First-principles data

## trigonal V6WAl2 (space group No. 162)
DFT-r2SCAN results
average Bader charge of V: 0.25 e
average Bader charge of W: -0.94 e
average Bader charge of Al: -0.28 e

## orthorhombic Sc5Sb2As (space group No. 62)
DFT-r2SCAN results
average Bader charge of Sc: 1.26 e
average Bader charge of Sb: -2.03 e
average Bader charge of As: -2.23 e

## monoclinic Cu2Ge(PO4)2(OH)2·4H2O (space group No. 14)
DFT-r2SCAN results
volume: 9 A^3/atom
measured: volume = 9.24 Å³/atom (291 K, diffraction)

## tetragonal Hf3In (space group No. 139)
DFT-r2SCAN results
intensity reflection coefficient at 450 nm: 55 %
intensity reflection coefficient at 550 nm: 54 %
intensity reflection coefficient at 633 nm: 51 %
intensity reflection coefficient at 650 nm: 51 %

## monoclinic Hf2VS4 (space group No. 12)
DFT-r2SCAN results
V NQCC (absolute value): 2.26 MHz
highest V NQR frequency: 0.442 MHz

## orthorhombic Zr2NbCo2 (space group No. 71)
DFT-r2SCAN results
shortest Nb–Co distance: 2.39 Å
shortest Zr–Co distance: 2.81 Å

## K2MnP2S6 (space group P21/c)
r2SCAN+rVV10 results
Mn NQCC (absolute value): 15.8 MHz
highest Mn NQR frequency: 4.70 MHz
electric field gradient Vzz at P: -1.13 ×10²¹ V/m²
P-site field-gradient asymmetry parameter: 0.26

## Pd2AuGa (space group Fmmm)
DFT-r2SCAN results
ΔEf: -0.4 eV atom⁻¹

## cubic Mn2MoAl (space group No. 225)
DFT-r2SCAN results
ε2^inter(3 eV): 21
ε2^inter(5 eV): 9.3

## triclinic C20H20N10NiO2S4 (space group No. 2)
r2SCAN+rVV10 results
shortest N–H distance: 1.01 Å
shortest C–H distance: 1.08 Å
shortest C–O distance: 1.23 Å
shortest C–N distance: 1.27 Å
dNN(C–C): 1.38 Å
shortest C–S distance: 1.73 Å

## monoclinic Cs2Ce2HfSe6 (space group No. 12)
r2SCAN+rVV10 results
electric field gradient Vzz at Cs: -10.8 ×10²¹ V/m²
Cs-site field-gradient asymmetry parameter: 0.21
Cs NQCC (absolute value): 0.892 MHz
highest Cs NQR frequency: 0.190 MHz
electric field gradient Vzz at Hf: 1.55 ×10²¹ V/m²
Hf-site field-gradient asymmetry parameter: 0.72

## tetragonal ordered MgTe0.75Se0.25 (space group No. 115)
r2SCAN+rVV10 shifted to the HSE06 gap results
ordinary refractive index at 589 nm: 2.35
nc(589 nm): 2.37